- Y₃Ag₄Ge₄ in Immm: r²SCAN+rVV10 cell volume per atom 19.9 A^3/atom
- Rb₃Ta(O₂)₄ in I4̄2m: HSE06 cell volume per atom 17.3 A^3/atom; vs experimental value: volume = 16.76 Å³/atom (diffraction)
- La2Fe2Ni15 in R-3m: r2SCAN cell volume per atom 12.9 A^3/atom
- ZrIn in P4/mmm: r²SCAN+rVV10 cell volume per atom 21.7 A^3/atom
- CePtZn in Pnma: r²SCAN+rVV10 cell volume per atom 20.2 A^3/atom
- diamond-cubic Ge: r²SCAN+rVV10 cell volume per atom 22.6 A^3/atom; vs experimental value: volume = 22.64 Å³/atom (298 K, diffraction)
- Ba₆Rh₂Ag in C2/m: r²SCAN+rVV10 cell volume per atom 43.6 A^3/atom
- LiGe₂Te₃ in Pnma: r²SCAN+rVV10 cell volume per atom 26.7 A^3/atom
- half-Heusler ZrPtSn: optB86b-vdW cell volume per atom 21.6 A^3/atom
- Sc4Sn2C in I4/mmm: r2SCAN cell volume per atom 21.2 A^3/atom
- La₆Ir₃Sn in P2₁/m: r2SCAN cell volume per atom 30.6 A^3/atom
- double perovskite Ba₂MgWO₆ in Fm3̄m: HSE06 cell volume per atom 13.3 A^3/atom; vs experimental value: volume = 13.32 Å³/atom (diffraction)
- Zn₂SeS in R3m: r2SCAN cell volume per atom 21.1 A^3/atom
- Sc₈C₄N in R3̄m: r2SCAN cell volume per atom 15.8 A^3/atom
- Ti₆Co₇Al₁₆ in Fm3̄m: r2SCAN cell volume per atom 13.8 A^3/atom
- Cd₅TeS₄ in I4̄: r²SCAN+rVV10 cell volume per atom 26.7 A^3/atom